Simulation summary

- chalcopyrite cadmium tin diarsenide (I-42d): optB86b-vdW average volume per atom 29 Å3/atom
- ZrPd (Cmcm): vdW-DF3-opt2 average volume per atom 19 Å3/atom
- L12 Pd3Sn (Pm-3m): BLYP average volume per atom 18 Å3/atom; vs experimental value: volume 15.61 Å³/atom (diffraction)
- rock-salt CaS (Fm-3m): r²SCAN-L average volume per atom 23 Å3/atom; vs experimental value: volume 23.03 Å³/atom (diffraction)
- La2Zr2O7 (Fd-3m): r²SCAN+D3 average volume per atom 14 Å3/atom; vs experimental value: volume 14.26 Å³/atom (diffraction)
- Mg<sub>7</sub>Si<sub>4</sub>O<sub>14</sub>(OH)<sub>2</sub> (C2): vdW-DF3-opt2 average volume per atom 9 Å3/atom; vs experimental value: Mg7Si4O14(OH)2 (Pmma): volume 9.28 Å³/atom (diffraction)
- copper(II) aluminate spinel: LAK average volume per atom 10 Å3/atom; vs experimental value: volume 9.40 Å³/atom (diffraction)
- Cs<sub>2</sub>CuNbSe<sub>4</sub> (Fddd): r²SCAN0 average volume per atom 34 Å3/atom; vs experimental value: volume 33.39 Å³/atom (293 K, diffraction)
- skutterudite CeOs<sub>4</sub>P<sub>12</sub>: HSE06+D3 average volume per atom 15 Å3/atom
- monoclinic TlAsSe2 (P21/c): BLYP (remark: it relaxed far from the starting structure) average volume per atom 40 Å3/atom; vs experimental value: volume 27.29 Å³/atom (293 K, diffraction)
- Ce2O3 (P-3m1): HSEsol average volume per atom 15 Å3/atom; vs experimental value: Ce2O3 (P321): volume 15.80 Å³/atom (diffraction)
- PbFeO(BO<sub>3</sub>) (Pnma): rev-vdW-DF2 average volume per atom 12 Å3/atom; vs experimental value: volume 12.43 Å³/atom (diffraction)
- CaAl<sub>2</sub>Si<sub>2</sub>O<sub>7</sub>(OH)<sub>2</sub>·H<sub>2</sub>O (Cmcm): HSEsol average volume per atom 9 Å3/atom; vs experimental value: volume 8.90 Å³/atom (diffraction)
- rock-salt lithium hydride: hybrid DFT (HSE06) average volume per atom 8 Å3/atom; vs experimental value: volume 8.45 Å³/atom (diffraction)
- BaNd<sub>2</sub>Ti<sub>3</sub>O<sub>10</sub> (P2<sub>1</sub>/m): RPBE average volume per atom 14 Å3/atom; vs experimental value: volume 12.99 Å³/atom (diffraction)
- Ba4Ge3S9Cl2 (P63): AM05 average volume per atom 28 Å3/atom; vs experimental value: volume 27.96 Å³/atom (293 K, diffraction)